First-principles data

1. rock-salt ZrN (Fm-3m), +2% uniaxial strain along [111]: DFT (PBE) density of electronic states g(E) within roughly 0.2 eV on either side of the Fermi level 0.335 states/eV per atom, average electron speed at the Fermi level 9.987 10⁵ m/s, strain-induced change in total energy 4.851 meV/atom, uniaxial stress σ (positive in tension) 6.152 GPa
2. rocksalt NbN: optB88-vdW density of electronic states g(E) within roughly 0.2 eV on either side of the Fermi level 0.475 states/eV per atom, average electron speed at the Fermi level 8.172 10⁵ m/s, Hill-averaged shear modulus G_H 126.9 GPa, VRH Young's modulus 334.4 GPa, c11 653.5 GPa, c12 132.8 GPa; vs experimental value: shear modulus 165 GPa (Voigt average of elastic constants measured by neutron scattering), Young's modulus 360 GPa (cubic, 298 K), C11 608 GPa (295 K, neutron scattering), C12 134 GPa (295 K, neutron scattering)